First-principles data

Formula  Symmetry  Case  Functional  Remark  Result  experiment
Al₃As₂Sb  Cm, monoclinic  neutral Al_{Sb} defect, 30 atoms per supercell  PBE  -  calculated widest gap near the Fermi level 0.202 eV; calculated gap between filled and empty levels 0.112 eV  -
ZrTiV₂Si₈  C222, orthorhombic  -  r²SCAN  -  formation energy -0.42 eV/atom  -
B₂NP(112̄0) surface  R3m, rhombohedral  thickness t = 4.4 Å  PBEsol  -  surface energy 1.12 J/m2  -
Na₅ReO₆  C2/m, monoclinic  neutral V_{O} defect (site 2 of 2), 36 atoms per supercell  PBE  -  largest shift of a host atom 0.353 Å  -
In2NAs  P-4m2  Si substituting for As, 1 in 8  PBEsol  -  lattice constant a 3.853 Å; lattice constant c 5.665 Å; mean distance from the doped site to its 4 nearest neighbours 2.546 Å; change in volume per atom -0.212 %  -
alpha-GeSe  Pnma, orthorhombic  free-standing 2D crystal, layer count 3  LDA  -  ionization energy 4.75 eV  GeSe (orthorhombic (GeS-type, Pnma)): ionisation energy = 5.47 eV (photoemission)
GePb₃C₃Sn(112̄0) surface  P3m1, trigonal  thickness t = 7.9 Å  PBEsol  -  mean distance to the nearest neighbour 2.260 Å; distance between the film's outermost nuclei 7.614 Å; shortest distance between two atoms 2.078 Å  -
ScGa₃Al₂N₆  Cm, monoclinic  neutral V_{N} defect (site 1 of 6), 36 atoms per supercell  r²SCAN+rVV10  doubtful: the moment doesn't fit the electron count, so bands are partly filled on this k-mesh  net spin moment of the cell 0.704 μB; largest spin moment on one atom 0.107 μB  -
fcc Ni  -  -  PET-OMat-S (machine-learned potential)  -  volume 10.8 Å³/atom  volume = 10.94 Å³/atom (293 K, diffraction)
Mg₃Cd  -  (0001)-oriented film, roughly 10 angstroms thick  optB86b-vdW  -  work function 4.02 eV  -
Sn₃GeS₈  I4̄2m, tetragonal  -  r²SCAN+D3(BJ)-ATM  -  volume 25.2 Å³/atom  -
1T-TiSe₂  -  free-standing 2D crystal, layer count 4  PBE  -  density of states within about 0.2 eV of the Fermi level 0.301 states/eV per atom  -